First-principles data

DFT-PBEsol predicts that Cr2FeAl intermetallic in Pmmm (-2.4% biaxial strain in the (001) plane) has a lattice constant a of 2.825 Å, a lattice constant b of 3.781 Å, a lattice constant c of 4.160 Å, a density of 6.983 g/cm³, a mean distance to the nearest neighbour of 2.360 Å and a shortest distance from Al to its first shell of neighbours of 2.360 Å.
DFT-r2SCAN predicts that NiCu2Sn4 intermetallic in C2/m (+1% uniaxial strain along [001]) has a lattice constant a of 12.35 Å, a lattice constant b of 4.127 Å, a lattice constant c of 5.417 Å, a density of 8.251 g/cm³, a mean distance to the nearest neighbour of 2.589 Å and a shortest distance from Ni to its first shell of neighbours of 2.544 Å.
HSE06+D3 gives N2O in Pnma (at 2 GPa) a lattice constant a of 5.778 Å, a lattice constant b of 5.367 Å, a lattice constant c of 5.220 Å, a density of 1.806 g/cm³, a mean distance to the nearest neighbour of 1.144 Å and a shortest distance from O to its first shell of neighbours of 1.186 Å. Measurements on N2O (solid, Pa-3) at ambient pressure find a density of 1.605 g/cm³ (78 K).
DFT-r2SCAN gives Rb2WOCl5 in I4mm a lattice constant a of 6.981 Å, a lattice constant c of 9.995 Å, a density of 3.736 g/cm³ and a mean distance to the nearest neighbour of 2.501 Å.
DFT-r2SCAN predicts that Ba2MgF6 in I4/mmm has a lattice constant a of 4.033 Å, a lattice constant c of 16.39 Å, a density of 5.145 g/cm³ and a mean distance to the nearest neighbour of 2.242 Å.
DFT-HSE06 gives ordered ZnS0.5Se0.5 in I-42d (-0.5% biaxial strain in the (110) plane) a lattice constant a of 5.560 Å, a lattice constant c of 11.06 Å, a density of 4.698 g/cm³, a mean distance to the nearest neighbour of 2.376 Å, a shortest distance from Zn to its first shell of neighbours of 2.351 Å and a longest distance from Zn to its first shell of neighbours of 2.458 Å.
DFT-r2SCAN predicts that HgSnSe (mercury tin selenide) in P3m1 has a lattice constant a of 4.261 Å, a lattice constant c of 5.529 Å, a density of 7.609 g/cm³ and a mean distance to the nearest neighbour of 2.930 Å.
DFT-r2SCAN gives VRh in Cmmm (+0.8% uniaxial strain along [001]) a lattice constant a of 5.726 Å, a lattice constant b of 6.677 Å, a lattice constant c of 2.810 Å, a density of 9.511 g/cm³, a mean distance to the nearest neighbour of 2.480 Å and a shortest distance from V to its first shell of neighbours of 2.329 Å.
DFT-r2SCAN gives Cs2SeCl4Br2 in I4/mmm (-1.5% biaxial strain in the (001) plane) a lattice constant a of 7.456 Å, a lattice constant c of 10.46 Å, a density of 3.693 g/cm³, a mean distance to the nearest neighbour of 2.750 Å, a shortest distance from Cl to its first shell of neighbours of 2.426 Å and a longest distance from Cl to its first shell of neighbours of 2.426 Å.
DFT-r2SCAN gives TiGaSi (titanium gallium silicide) in Cmcm (+1.2% biaxial strain in the (001) plane) a lattice constant a of 3.689 Å, a lattice constant b of 13.76 Å, a lattice constant c of 3.590 Å, a density of 5.310 g/cm³, a mean distance to the nearest neighbour of 2.548 Å and a shortest distance from Ga to its first shell of neighbours of 2.575 Å.
DFT-r2SCAN gives SnGe9 in Imm2 a lattice constant a of 4.076 Å, a lattice constant b of 20.39 Å, a lattice constant c of 5.767 Å, a density of 5.350 g/cm³, a mean distance to the nearest neighbour of 2.474 Å and a mean distance from Ge to its 4 nearest neighbours of 2.486 Å.
DFT-HSE06 gives Sr2RuAlO6 (strontium ruthenium aluminum oxide) in Fm-3m (remark: not the ground state) a lattice constant a of 7.678 Å, a density of 5.859 g/cm³, a mean distance to the nearest neighbour of 2.071 Å, a shortest distance from Al to its first shell of neighbours of 1.907 Å and a longest distance from Al to its first shell of neighbours of 1.907 Å.
DFT-r2SCAN gives NbVW2 intermetallic in P4/mmm a lattice constant a of 3.150 Å, a lattice constant c of 6.302 Å, a density of 13.58 g/cm³ and a mean distance to the nearest neighbour of 2.709 Å.
DFT-r2SCAN gives Sc3GaSi2 (scandium gallium silicide) in Immm a lattice constant a of 3.871 Å, a lattice constant b of 4.017 Å, a lattice constant c of 14.36 Å, a density of 3.879 g/cm³, a mean distance to the nearest neighbour of 2.748 Å and a mean distance from Ga to its 8 nearest neighbours of 2.763 Å.
DFT-r2SCAN gives CuAlGe2O6 in R3 (at 8 GPa) a lattice constant a of 4.884 Å, a lattice constant c of 13.17 Å, a density of 6.074 g/cm³, a mean distance to the nearest neighbour of 1.864 Å and a mean distance from the Ge site to its 6 nearest neighbours of 1.894 Å.
DFT-r2SCAN gives ZrNbGe (zirconium niobium germanide) in P4/nmm a lattice constant a of 3.850 Å, a lattice constant c of 7.570 Å, a density of 7.599 g/cm³, a mean distance to the nearest neighbour of 2.772 Å and a mean distance from Nb to its 8 nearest neighbours of 2.745 Å.
r2SCAN+D3(BJ) predicts that ordered Ga0.5Al0.5Te0.125Se0.875 in P3m1 has a lattice constant a of 3.790 Å, a lattice constant c of 32.69 Å, a density of 4.358 g/cm³, a mean distance to the nearest neighbour of 2.464 Å, a shortest distance from Ga to its first shell of neighbours of 2.419 Å and a longest distance from Ga to its first shell of neighbours of 2.587 Å.
DFT-r2SCAN predicts that MoRu2Zn in Fm-3m (at 10 GPa) has a lattice constant a of 6.002 Å, a density of 11.17 g/cm³, a mean distance to the nearest neighbour of 2.599 Å and a mean distance from the Mo site to its 8 nearest neighbours of 2.599 Å.
DFT-r2SCAN gives Mo2IrCu in Fmmm a lattice constant a of 5.251 Å, a lattice constant b of 5.259 Å, a lattice constant c of 8.218 Å, a density of 13.10 g/cm³, a mean distance to the nearest neighbour of 2.626 Å and a mean distance from Mo to its 12 nearest neighbours of 2.723 Å.
DFT-r2SCAN gives MnCo2Al intermetallic in Fm-3m (+2.4% biaxial strain in the (111) plane) a lattice constant a of 5.737 Å, a density of 7.032 g/cm³, a mean distance to the nearest neighbour of 2.431 Å, a shortest distance from Al to its first shell of neighbours of 2.431 Å, a longest distance from Al to its first shell of neighbours of 2.502 Å and a strain normal to the (111) plane of -0.814 %. When unstrained MnCo2Al (Fm-3m) is measured, a = 5.765 Å (polycrystal, 295 K, X-ray diffraction).
r2SCAN+rVV10 predicts that SiC in P-6m2 (at 2 GPa) has a lattice constant a of 3.071 Å, a lattice constant c of 6.479 Å, a density of 2.516 g/cm³, a mean distance to the nearest neighbour of 1.773 Å, a shortest distance from Si to its first shell of neighbours of 1.773 Å and a longest distance from Si to its first shell of neighbours of 1.773 Å. In experiments on SiC (α (mainly 6H), P63mc) at ambient pressure, the density is 3216 kg/m³, or 3.216 g/cm³ (ceramic, hot-pressed, Al-based sintering aid).
DFT-r2SCAN predicts that MgZn5S2Se4 in Cm has a lattice constant a of 20.60 Å, a lattice constant b of 3.972 Å, a lattice constant c of 6.515 Å, a density of 4.555 g/cm³, a mean distance to the nearest neighbour of 2.401 Å and a β of the conventional cell of 90.11 °.
DFT-r2SCAN gives BAl2N3 in Cc (+2% biaxial strain in the (100) plane) a lattice constant a of 5.009 Å, a lattice constant b of 8.985 Å, a lattice constant c of 5.106 Å, a density of 3.257 g/cm³, a mean distance to the nearest neighbour of 1.697 Å and a shortest distance from N to its first shell of neighbours of 1.586 Å.
DFT-r2SCAN gives MgCdZnO3 (magnesium cadmium zinc oxide) in Cm a lattice constant a of 11.10 Å, a lattice constant b of 3.314 Å, a lattice constant c of 4.725 Å, a density of 5.279 g/cm³, a mean distance to the nearest neighbour of 2.003 Å and a β of the conventional cell of 115.1 °.